Computed values

FeCo2Ga (space group Fm-3m) by r²SCAN → net magnetic moment μ 1.29 Bohr magnetons per atom [measured: saturation moment per atom = 1.26 μB]
HfCrCu6 (space group P4/mmm), 1 + 1 superlattice by vdW-DF-cx → net magnetic moment μ 0.57 Bohr magnetons per atom
CaCoAuSiGe (space group Imm2), 1 + 1 superlattice by HSEsol → net magnetic moment μ 0.38 Bohr magnetons per atom
Eu2Li2Te2HF (space group P-4m2), 1 + 1 superlattice by LDA (VWN) → net magnetic moment μ 1.75 Bohr magnetons per atom
L21 VRu2Si by GGA-PBEsol (remark: not the ground state) → net magnetic moment μ 0.21 Bohr magnetons per atom
AgAuCu2Co2Sn2 (space group Pmmm), 2 + 2 superlattice by HSE06 (remark: doubtful: the cell isn't fully relaxed) → net magnetic moment μ 0.52 Bohr magnetons per atom
CaMnSbH (space group P4/nmm) by r²SCAN (remark: not the ground state) → net magnetic moment μ 0.87 Bohr magnetons per atom
CoNi3Se2S2 (space group Cmm2), 1 + 1 superlattice by rVV10 → net magnetic moment μ 0.19 Bohr magnetons per atom
SrMgCoGa2 (space group P4/mmm) by SOGGA (remark: doubtful) → net magnetic moment μ 0.03 Bohr magnetons per atom
GdAl2 (space group Fd-3m) by PBEsol+SOC → net magnetic moment μ 2.45 Bohr magnetons per atom [measured: saturation moment per atom = 2.37 μB (MgCu2 type, single crystal, 4.2 K, induction magnetometry)]
MnFeNi4Si2 (space group P4/mmm) by vdW-DF-cx → net magnetic moment μ 0.80 Bohr magnetons per atom
Fe2In (space group P-3m1) by GGA-PBEsol → net magnetic moment μ 1.55 Bohr magnetons per atom
MoFePt2 (space group P4/mmm) by GGA-PBEsol → net magnetic moment μ 0.82 Bohr magnetons per atom
GdLuO3 (space group P3m1), 1 + 1 superlattice by HSE06 → net magnetic moment μ 1.40 Bohr magnetons per atom
CaUSi4 (space group I-4m2), 1 + 1 superlattice by mTASK → net magnetic moment μ 0.49 Bohr magnetons per atom
Fe3Co2Ir2Cu (space group P4/mmm), 2 + 2 superlattice by r²SCAN → net magnetic moment μ 1.74 Bohr magnetons per atom
Co2PtPdCuSi (space group P-4m2), 4 + 4 superlattice by r²SCAN → net magnetic moment μ 0.41 Bohr magnetons per atom
MnFeAl4 (space group P4/mmm) by GGA-PBEsol → net magnetic moment μ 0.16 Bohr magnetons per atom
WCo4Pt (space group F-43m) by r²SCAN → net magnetic moment μ 1.04 Bohr magnetons per atom
MgMnW2O8 (space group P-1), 2 + 2 superlattice by GGA-PBEsol (remark: not the ground state) → net magnetic moment μ 0.42 Bohr magnetons per atom
Gd2B3C2 (space group Cmmm) by GGA-PBEsol → net magnetic moment μ 2.02 Bohr magnetons per atom
Fe2Co2Ni3Pd3 (space group Pm), 1 + 1 superlattice by TM → net magnetic moment μ 1.23 Bohr magnetons per atom
MnCo3Al2Ga2 (space group P4mm), 2 + 2 superlattice by LDA → net magnetic moment μ 0.21 Bohr magnetons per atom
Co4PdPtNi6 (space group P3m1), 1 + 1 superlattice by r²SCAN → net magnetic moment μ 1.02 Bohr magnetons per atom